DFT results

compound	symmetry	case	measured	functional	remark	result
triclinic W3MoSe5Te3	P1	neutral Se-on-Te antisite (next to 3 W), relative to the pure elements, supercell of 24 atoms	-	rVV10	doubtful: it relaxed to a cell whose proportions differ from the given one's by over 8%	formation energy -0.7 eV
orthorhombic Hf2TaGe6	C222	(001)-oriented surface, 20.7 Å thick	-	DFT (r2SCAN)	-	density of states within about 0.2 eV of the Fermi level 0.364 states/eV per atom
B2 ScPt	Pm-3m	(110)-oriented surface, 9.2 Å thick	-	hybrid DFT (HSE06)	doubtful: it includes the strain energy of another functional's geometry	surface energy 1.3 J/m2
monoclinic La2Zr2GeO9	C2/m	neutral Ge-on-Zr antisite (site 1 of 2), relative to the pure elements, supercell of 28 atoms	-	DFT (PBEsol)	-	formation energy 4.8 eV
Ca8Mg3Zn3	Amm2	-	-	DFT (PBEsol)	-	density of states within about 0.4 eV of the Fermi level 0.750 states/eV per atom; energy of mixing from Ca4Mg3 and Ca4Zn3 in the I4/mmm structure -5.554 meV/atom
La6Ag5Al	-	slab model of the (010) surface, approximately 8 Å thick, {110} in cubic notation, with zinc replacing the outermost silver	-	DFT (PBEsol)	doubtful	density of states within about 0.2 eV of the Fermi level 1.054 states/eV per atom
Sn3PtS8	P2/m	-	-	DFT-LDA	-	computed smallest direct gap 1.612 eV
hexagonal ZrTi6Sb6	P6/mmm	-	-	DFT (PBEsol)	-	volume 19 Å³/atom
rhombohedral CoPd2Ni	R3m	(11-20)-oriented surface, 4.0 Å thick	-	DFT (r2SCAN)	-	work function 4.5 eV
Ti5Zn2Al	I4/mmm	(100) surface, 7.9 Å film	-	PET-MAD-S 1.6 (machine-learned potential)	-	surface energy 2.0 J/m2
YSc4CuS8	R3m	P substituting for S (next to 1 Cu and 3 Sc), 1 in 16	-	DFT (PBEsol)	-	computed widest gap near the Fermi level 0.665 eV; computed gap between filled and empty levels 0.000 eV
cubic Ir7Pt	Fm-3m	neutral Ir vacancy (next to 10 Ir and 2 Pt), 32 atoms/cell	-	DFT-LDA	-	density of states within about 0.4 eV of the Fermi level 1.057 states/eV per atom
PbSnSe2	-	neutral Pb-on-Sn antisite in a sheet, 36-atom cell	-	r²SCAN+rVV10	doubtful	electron affinity 5.1 eV
Sr3BiS4	I4/mmm	-	-	DFT (r2SCAN)	-	lattice constant a 6.066 Å; lattice constant c 11.87 Å; density 4.563 g/cm³; mean distance to the nearest neighbour 2.956 Å; shortest distance between two atoms 2.921 Å
trigonal NiPd3Pt4Bi8	P-3m1	-	-	PET-OMat-S (machine-learned potential)	-	elastic Debye temperature 162.9 K
rhombohedral ZrS2	R-3m	two-dimensional (2D) nanosheet, layer number N = 1	-	rVV10	-	electron effective mass 0.52 m_e
Rb2NaNbOF5	I4mm	neutral Rb vacancy, 30-atom cell, from the pure elements	-	WC	doubtful: it includes the strain energy of another functional's geometry	formation energy 1.2 eV
Hg2Zn3S5	Imm2	(100) surface, 3.9 Å film	-	HISS+SOC	doubtful: it includes the strain energy of another functional's geometry	surface energy 0.3 J/m2
tetragonal La4YAu5	P4/mmm	(101)-oriented surface, 14.4 Å thick	-	BEEF-vdW	-	density of states within about 0.2 eV of the Fermi level 0.919 states/eV per atom
monoclinic TiMo4S8Se2	Cm	-	-	HSE06+D3(BJ)	-	computed band gap 0.0 eV
tetragonal SrNb7O9	P4/mmm	-	-	optB88-vdW	-	density of states within about 0.4 eV of the Fermi level 0.301 states/eV per atom
tetragonal MgPtIn	I4mm	(100)-oriented surface, 12.1 Å thick	-	r²SCAN+SOC	-	surface energy 1.2 J/m2
antipolar orthorhombic ZrO2	-	(010)-oriented surface, 15.1 Å thick	bulk ZrO2 (P21/c): band gap 5.5 eV	HISS	-	computed band gap 5.9 eV
orthorhombic Pt4NiAl2Co3	Amm2	-	-	DFT (PBEsol)	-	bulk modulus 222 GPa
tetragonal TaNb4Mo5	P4/mmm	(110)-oriented surface, 9.0 Å thick	-	hybrid DFT (HSE06)	doubtful	density of states within about 0.2 eV of the Fermi level 0.702 states/eV per atom
orthorhombic Ag2SbBS4	Pmn21	neutral B-on-S antisite (site 1 of 3), relative to the pure elements, supercell of 32 atoms	-	DFT (r2SCAN)	-	formation energy 3.5 eV
CuAl2Se4	I-42m	(101) surface, 9.5 Å film	-	optB86b-vdW	-	density of states within about 0.2 eV of the Fermi level 0.782 states/eV per atom
tetragonal Co8Ni	I4/mmm	neutral interstitial H atom, 27 atoms/cell	-	DFT (PBEsol)	-	density of states within about 0.4 eV of the Fermi level 1.095 states/eV per atom; spin polarisation near the Fermi level -59.95 %; net spin moment of the cell 40.48 μB; largest spin moment on one atom 1.683 μB
trigonal HgZn3Se3Te	P3m1	Bi replacing Te, 1-in-4 replacement	-	DFT-LDA	doubtful: it includes the strain energy of another functional's geometry	substitution energy 0.8 eV
RbScHgF6	P312	O substituting for F, 2.78% O	-	hybrid DFT (HSE06)	-	computed widest gap near the Fermi level 3.234 eV; computed gap between filled and empty levels 3.234 eV; net spin moment of the cell 1 μB; largest spin moment on one atom 0.895 μB
trigonal VSn2Se6	P-31m	two-dimensional (2D) nanosheet, layer number N = 1	-	r²SCAN+rVV10	doubtful: the cells may differ in a second way, such as a distortion that only some of them made, so their differences needn't come from the stated change	density of states within about 0.2 eV of the Fermi level 0.341 states/eV per atom
monoclinic Fe6Ga	C2/m	-	-	DFT (r2SCAN)	-	lattice constant a 7.053 Å; lattice constant b 4.073 Å; lattice constant c 6.259 Å; density 8.066 g/cm³; mean distance to the nearest neighbour 2.438 Å; mean distance from Ga to its 14 nearest neighbours 2.664 Å